DFT results

1. Ba3AgHBrF3 (space group Imm2): r²SCAN average volume per atom 23.9 Å3/atom
2. (As<sub>2</sub>)(As<sub>4</sub>S<sub>4</sub>) (space group P-4m2): HSE06+D3 average volume per atom 29.7 Å3/atom
3. NH<sub>4</sub>LiSeO<sub>4</sub> (space group Pna2<sub>1</sub>): r²SCAN average volume per atom 10.6 Å3/atom [measured: volume = 10.64 Å³/atom (diffraction)]
4. Y<sub>3</sub>InAs<sub>4</sub> (space group Pm-3m): r²SCAN average volume per atom 24.6 Å3/atom
5. BaSrZr<sub>2</sub>SeS<sub>5</sub> (space group Pmc2<sub>1</sub>): r2SCANh average volume per atom 24.9 Å3/atom
6. ThSnS (space group P4/nmm): r2SCAN+rVV10 average volume per atom 24.6 Å3/atom
7. LaMgP<sub>2</sub> (space group P2<sub>1</sub>/c): r²SCAN average volume per atom 24.0 Å3/atom
8. Li<sub>4</sub>ZnP<sub>2</sub> (space group Cc): r2SCAN+rVV10 average volume per atom 14.1 Å3/atom
9. LaAcO<sub>2</sub>Te (space group Cmcm): r2SCAN+rVV10 average volume per atom 23.3 Å3/atom
10. NaAg<sub>2</sub> (space group Fd-3m): r²SCAN average volume per atom 20.7 Å3/atom [measured: volume = 20.72 Å³/atom (diffraction)]
11. ScHfIr<sub>4</sub>BeAl (space group P4/mmm): PBEsol average volume per atom 14.5 Å3/atom
12. ZnGaSnAs<sub>3</sub> (space group P222<sub>1</sub>): r2SCAN+rVV10 average volume per atom 24.1 Å3/atom